- MgZnGe2O6 (space group R3), +2.4% uniaxial strain parallel to [11-20]: PBEsol lattice parameter c 13.77 Å, mass per unit volume 5.513 g/cc, average nearest-neighbor distance 1.907 Å, shortest Zn–X distance (X in the first shell) 1.987 Å, longest Zn bond length in the first coordination shell 2.008 Å, average transverse strain -0.656 %
- L10 NiFe (space group P4/mmm), +0.5% uniaxial strain parallel to [100]: PBE lattice parameter c 3.567 Å, mass per unit volume 8.390 g/cc, average nearest-neighbor distance 2.515 Å, shortest Ni–X distance (X in the first shell) 2.515 Å, longest Ni bond length in the first coordination shell 2.527 Å, average transverse strain -0.119 %; vs experiment: unstrained NiFe (P4/mmm): a = 2.533, c = 3.582 Å (diffraction); unstrained NiFe (tetrataenite, P4/mmm): density 8.275 g/cm³ (calculated from cell)
- RbNbO3 (space group P4mm): PBEsol (remark: doubtful) lattice parameter c 5.456 Å
- LiSbSe2 (space group I41/amd), -1.5% biaxial strain in the (100) plane: r2SCAN lattice parameter c 11.29 Å, mass per unit volume 5.324 g/cc, average nearest-neighbor distance 2.786 Å, shortest Se–X distance (X in the first shell) 2.786 Å, longest Se bond length in the first coordination shell 2.841 Å, strain along the (100) plane normal 0.444 %
- Co4GeSi3 (space group R3), biaxially strained by -2.4% in the (10-10) plane: PBEsol lattice parameter c 7.547 Å, mass per unit volume 7.639 g/cc, average nearest-neighbor distance 2.289 Å, shortest Si–X distance (X in the first shell) 2.276 Å, longest Si bond length in the first coordination shell 2.787 Å, strain along the (10-10) plane normal 2.066 %
- CuPt-ordered InGaP2 (space group R3m), -1.2% biaxial strain in the (10-10) plane: PBE lattice parameter c 19.69 Å, mass per unit volume 4.402 g/cc, average nearest-neighbor distance 2.417 Å, shortest Ga–X distance (X in the first shell) 2.359 Å, longest Ga bond length in the first coordination shell 2.456 Å, strain along the (10-10) plane normal 0.800 %
- cinnabar-type CdTe (space group P3_121), biaxially strained by +3% in the (10-10) plane: PBE lattice parameter c 10.75 Å, mass per unit volume 6.058 g/cc, average nearest-neighbor distance 2.907 Å, shortest Te–X distance (X in the first shell) 2.905 Å, longest Te bond length in the first coordination shell 2.942 Å, strain along the (10-10) plane normal -2.903 %; vs experiment: unstrained CdTe (cubic, F-43m): density 5.86 g/cm³
- AlBN2 (space group P-4m2), +1% biaxial strain in the (100) plane: PBE lattice parameter c 4.183 Å, mass per unit volume 3.280 g/cc, average nearest-neighbor distance 1.709 Å, shortest N–X distance (X in the first shell) 1.654 Å, longest N bond length in the first coordination shell 1.865 Å, strain along the (100) plane normal -0.351 %
- In2PAs (space group P-4m2), +1% uniaxial strain parallel to [100]: PBE lattice parameter c 6.029 Å, mass per unit volume 4.986 g/cc, average nearest-neighbor distance 2.612 Å, shortest P–X distance (X in the first shell) 2.596 Å, longest P bond length in the first coordination shell 2.602 Å, average transverse strain -0.278 %
- Zn5S3Te2 (space group R3m), -2% uniaxial strain along [11-20]: PBEsol lattice parameter c 49.14 Å, mass per unit volume 5.050 g/cc, average nearest-neighbor distance 2.389 Å, shortest Zn–X distance (X in the first shell) 2.297 Å, longest Zn bond length in the first coordination shell 2.622 Å, average transverse strain 0.563 %
- HfNbO4 (space group P-4m2), -3% uniaxial strain parallel to [100]: PBEsol lattice parameter c 5.059 Å, mass per unit volume 8.899 g/cc, average nearest-neighbor distance 2.037 Å, shortest O–X distance (X in the first shell) 2.011 Å, longest O bond length in the first coordination shell 2.596 Å, average transverse strain 1.016 %
- Pb2ZrTiO6 (space group Amm2), biaxially strained by -0.75% in the (001) plane: PBE (remark: doubtful) lattice parameter c 9.217 Å